{"formula": "Mn2Ge", "sg": "P63/mmc, No. 194", "case": "-0.5% biaxial strain in the (0001) plane", "xc": "SevenNet-0 (machine-learned potential)", "remark": "without LO-TO splitting", "top optical phonon [cm⁻¹]": 235}
{"formula": "Cs3Rb3H3BrCl2", "sg": "Cm, No. 8", "xc": "DFT-PBEsol", "transverse speed of sound in a polycrystal [km/s]": 1.428, "elastic Debye temperature [K]": 145.5}
{"formula": "HfMn2Pt9", "sg": "P-3m1", "xc": "DFT-PBEsol", "density [g/cm³]": 18.84, "mean distance to the nearest neighbour [Å]": 2.750, "lattice constant a [Å]": 5.536, "lattice constant c [Å]": 6.787, "mean distance from the Hf site to its 12 nearest neighbours [Å]": 2.778}
{"formula": "W2TiC3", "sg": "Cm, No. 8", "xc": "DFT-PBEsol", "volume [Å³ per atom]": 10}
{"formula": "MgPtPd2", "sg": "P4/mmm, No. 123", "case": "+2% biaxial strain in the (001) plane, other dimensions held", "xc": "DFT-r2SCAN", "mean distance to the nearest neighbour [Å]": 2.800, "shortest distance from Pt to its first shell of neighbours [Å]": 2.800, "longest distance from Pt to its first shell of neighbours [Å]": 2.850}
{"formula": "AgAlTe2", "sg": "Pmn21", "case": "+0.8% biaxial strain in the (100) plane", "xc": "DFT-HSE06", "calculated smallest direct gap [eV]": 0.743, "energy relative to the unstrained cell [meV/atom]": 0.822, "mean in-plane stress, positive in tension [GPa]": 0.554, "measured": "unstrained AgAlTe2 (chalcopyrite, I-42d): band gap 2.27 eV (direct)"}
{"formula": "LuBrI2", "sg": "P21/m, No. 11", "case": "-0.75% biaxial strain in the (010) plane", "xc": "mTASK", "calculated band gap [eV]": 4.1}
{"formula": "Y2CF2", "sg": "P-3m1, No. 164", "xc": "DFT (LDA)", "energy of formation [eV per atom]": -2.6}
{"formula": "Cu2HgSnTeSe3", "sg": "Cm, No. 8", "xc": "DFT-PBEsol", "highest zone-centre vibration of the computed cell [cm⁻¹]": 216.9, "energy of mixing from Cu2HgSnTe4 and Cu2HgSnSe4 in the I-42m structure [meV/atom]": 7.704}
{"formula": "W8Hg", "sg": "I4/mmm, No. 139", "case": "on the lattice of Ta8Hg", "xc": "mTASK", "density of states within about 0.2 eV of the Fermi level [states/eV per atom]": 0.718}
{"formula": "BaSnZr2O6", "sg": "Imm2, No. 44", "xc": "DFT-PBEsol", "remark": "without LO-TO splitting", "top optical phonon [cm⁻¹]": 782}
{"formula": "Ta2NbAu", "sg": "P4/mmm, No. 123", "xc": "DFT (LDA)", "lowest optical phonon at the zone centre (negative if imaginary) [cm⁻¹]": 107.6}
{"formula": "Ti3Rh2NiGaAl2", "sg": "Amm2, No. 38", "xc": "DFT-HSE06", "energy of formation [eV per atom]": -0.9}
{"formula": "ZrPtSSe3", "sg": "P3m1, No. 156", "case": "+2.25% biaxial strain in the (0001) plane, other dimensions held", "xc": "rVV10", "remark": "without LO-TO splitting", "top optical phonon [cm⁻¹]": 277}
{"formula": "Al5C3N", "sg": "P63mc", "case": "+2% biaxial strain in the (0001) plane, other dimensions held", "xc": "DFT-r2SCAN", "static permittivity": 15}
{"formula": "InGa5NPSb4", "sg": "Pmm2, No. 25", "xc": "DFT-PBEsol", "density of states within about 0.4 eV of the Fermi level [states/eV per atom]": 0.085, "shear modulus (Hill average) [GPa]": 33.68, "Young's modulus (Hill average) [GPa]": 85.73, "highest zone-centre vibration of the computed cell [cm⁻¹]": 567.6, "Poisson's ratio (Hill average)": 0.273, "longitudinal speed of sound in a polycrystal [km/s]": 4.361}
{"formula": "MgHg2ZnTe4", "sg": "Pmm2", "xc": "DFT-r2SCAN", "hole mass (harmonic mean over directions) [m_e]": 0.160}
{"formula": "cristobalite-type germanium dioxide", "sg": "P41212, No. 92", "case": "+1% biaxial strain in the (110) plane", "xc": "DFT-PBEsol", "remark": "without LO-TO splitting", "top optical phonon [cm⁻¹]": 911, "measured": "unstrained GeO2 (rutile-type, P42/mnm): highest zone-centre phonon 873 cm⁻¹ (300 K, micro-Raman spectroscopy)"}
{"formula": "CsRbCdSnCl6", "sg": "R3", "xc": "vdW-DF3-opt2", "volume [Å³ per atom]": 30}
{"formula": "Na2LaBiS4", "sg": "P2/m, No. 10", "xc": "DFT-HSE06", "calculated band gap [eV]": 2.6}
{"formula": "TiVGe", "sg": "P4/nmm, No. 129", "xc": "DFT-HSE06", "density of states within about 0.2 eV of the Fermi level [states/eV per atom]": 0.431, "shear modulus (Hill average) [GPa]": 58.17, "Young's modulus (Hill average) [GPa]": 156.7, "elastic constant C11 [GPa]": 205.0, "elastic constant C12 [GPa]": 197.3, "elastic constant C13 [GPa]": 93.97}
{"formula": "PtN2O2", "sg": "R-3m, No. 166", "xc": "DFT (LDA)", "remark": "doubtful: it relaxed to a cell whose proportions differ from the given one's by over 8%", "elastic constant C44 [GPa]": 0.34, "Poisson's ratio (Hill average)": 0.340}
{"formula": "Sr2BiNbO6", "sg": "C2/m", "xc": "DFT-PBEsol", "energy of formation [eV per atom]": -2.5}
{"formula": "TaAu5", "sg": "C2/m", "case": "+3% biaxial strain in the (001) plane", "xc": "LDA (VWN)", "calculated band gap [eV]": 0.0}